Computed values

TiInAl2N4 [Pm] was studied in HSE, where its computed E_gap equals 0.00 eV.
B4F4GeO6Sn [No. 8] was studied in HSE, where its computed E_gap equals 6.04 eV.
Within LDA, AlSiSrZn2 [No. 107] is found to have a computed E_gap of 0.00 eV.
Within HSE, Ag3KTe2 [No. 12] is found to have a computed E_gap of 0.96 eV.
A sheet of WMoS4 [Cmm2] (3 layers) was studied in HSEsol, where its computed E_gap equals 1.64 eV. In the lab, WMoS4 (alloy, P63/mmc) shows an optical gap of 1.87 eV (1 layer, reflectance contrast at room temperature).
Within optB88-vdW, a (010)-oriented film of Hf2In3Zr (thickness ≈ 13 Å, indexed as {110} in the underlying tetragonal cell) is found to have a computed E_gap of 0.00 eV.
CuNi2Ru2(110) [No. 139] (7.4 Å thick film) was studied in HSE, where its computed E_gap equals 0.00 eV.
Within TASK, Ag3In8Zn(111) [No. 221] (7.5 Å thick film) is found to have a computed E_gap of 0.00 eV.
Within GGA-PBEsol, the (010) surface of Ga2AlAsSe3 [Cm] (9.7 Å film) (remark: doubtful: the cell's symmetry or starting geometry may have kept it from a lower structure) is found to have a computed E_gap of 1.03 eV.
Within r2SCAN+D3(BJ), AgSn [No. 87] is found to have a computed E_gap of 0.00 eV.
NbRh [No. 11] was studied in HSE, where its computed E_gap equals 0.00 eV. Experimentally, NbRh (phase not stated) has a band gap of 0 eV (a metal, no gap).
Sr5Nb3VO15 [P3m1] was studied in HSE, where its computed E_gap equals 4.18 eV.